Computed values

| Crystal | Space group | System | Functional | Remark | Result | observed |
|---|---|---|---|---|---|---|
| InAl3B2As6 | P1 | Ga substituting for B (site 1 of 2), 1 in 8 | HSE12 | - | calculated largest energy gap near the Fermi level 0.926 eV; calculated energy separation between the highest filled and lowest empty states 0.926 eV | - |
| BaAg₂GeS₄ | I222 | neutral silver on the barium site (AgBa), cell size N_atoms = 32 | DFT-HSE06 | - | calculated largest energy gap near the Fermi level 1.605 eV; calculated energy separation between the highest filled and lowest empty states 0.000 eV | undoped BaAg2GeS4 (tetragonal, I-42m): band gap 2.12 eV |
| SrMnF6 | R-3m | S substituting for F, 1 in 24 | HISS | doubtful: the run may have ended in a false, metastable or unconverged electronic or spin state | calculated largest energy gap near the Fermi level 3.282 eV; calculated energy separation between the highest filled and lowest empty states 3.282 eV; M_tot per cell 13 Bohr magnetons | - |
| K₂NaTlI₄ | P2/m | neutral potassium vacancy (VK) (site 2 of 2), cell size N_atoms = 32 | DFT-HSE06 | - | calculated largest energy gap near the Fermi level 4.029 eV; calculated energy separation between the highest filled and lowest empty states 0.000 eV | - |
| Al6P2As3Sb | P3m1 | Ge substituting for As (site 3 of 3), 1 in 9 | DFT-HSE06 | - | calculated largest energy gap near the Fermi level 1.138 eV; calculated energy separation between the highest filled and lowest empty states 0.000 eV | - |
| Ca₃SiO₅ | P6₃mc | chlorine atom occupying an oxygen lattice site (ClO) (site 3 of 3), 1 in every 20 substituted | DD-r2SCANH | - | calculated largest energy gap near the Fermi level 3.817 eV; calculated energy separation between the highest filled and lowest empty states 3.817 eV; M_tot per cell 1 Bohr magnetons; highest spin moment of any atom 0.075 Bohr magnetons | - |
| calcite-type FeBO₃ | - | - | HSE03 | - | calculated largest energy gap near the Fermi level 3.239 eV; calculated energy separation between the highest filled and lowest empty states 3.239 eV; highest spin moment of any atom 4.241 Bohr magnetons | ordered moment 4.7 μB (for Fe, 77 K) |
| Mg₃N₂ | P6₃/mmc | - | M11 | - | calculated largest energy gap near the Fermi level 7.969 eV; calculated energy separation between the highest filled and lowest empty states 7.969 eV | Mg3N2 (Ia-3): band gap 2.8 eV |
| YAgS₂ | P2₁2₁2₁ | bromine atom occupying a sulfur lattice site (BrS) (site 2 of 2), 1 in every 16 substituted | DFT-HSE06 | - | calculated largest energy gap near the Fermi level 2.331 eV; calculated energy separation between the highest filled and lowest empty states 0.000 eV | - |
| tetradymite-type Bi₂Se₂Te | - | zinc atom occupying a bismuth lattice site (ZnBi), 1 in every 14 substituted | HSE06+D3(BJ) | doubtful: the k-mesh, or the interpolation on it, may be too coarse | calculated largest energy gap near the Fermi level 1.348 eV | undoped Bi2Se2Te (alloy, R-3m): band gap 0.25 eV (ARPES at 10-80 K) |
| eulytite (Bi₄Si₃O₁₂) | - | copper atom occupying a silicon lattice site (CuSi), 1 in every 6 substituted | LDA+U | - | calculated largest energy gap near the Fermi level 2.890 eV; calculated energy separation between the highest filled and lowest empty states 0.000 eV | undoped Bi4Si3O12 (I-43d): optical gap 4.35 eV (single crystal, transmission cut-off wavelength) |
| Cu₂HgSnSe₄ | Pmn2₁ | lead atom occupying a tin lattice site (PbSn), 1 in every 4 substituted | CAM-B3LYP | - | calculated largest energy gap near the Fermi level 2.273 eV; calculated energy separation between the highest filled and lowest empty states 2.273 eV | undoped Cu2HgSnSe4 (tetragonal, I-42m): band gap 0.17 eV |
| HgZnSSe | Pm | neutral sulfur vacancy (VS) (next to 3 Hg and 1 Zn), cell size N_atoms = 32 | DFT-HSE06 | - | calculated largest energy gap near the Fermi level 1.780 eV; calculated energy separation between the highest filled and lowest empty states 1.780 eV | - |
| HfW₂O₈ | P-3m1 | - | DFT-HSE06 | - | calculated largest energy gap near the Fermi level 5.239 eV; calculated energy separation between the highest filled and lowest empty states 5.239 eV | - |
| ZnCo₂O₄ | I4₁/amd | iridium atom occupying a cobalt lattice site (IrCo), 1 in every 8 substituted | DFT-HSE06 | - | calculated largest energy gap near the Fermi level 2.171 eV; calculated energy separation between the highest filled and lowest empty states 2.171 eV | ZnCo2O4 (Fd-3m): optical gap 2.26 eV (film, optical transmission) |
| Gd₂Ge₂O₇ | C2/m | neutral germanium vacancy (VGe), cell size N_atoms = 33 | DFT-HSE06 | doubtful | calculated largest energy gap near the Fermi level 2.727 eV | - |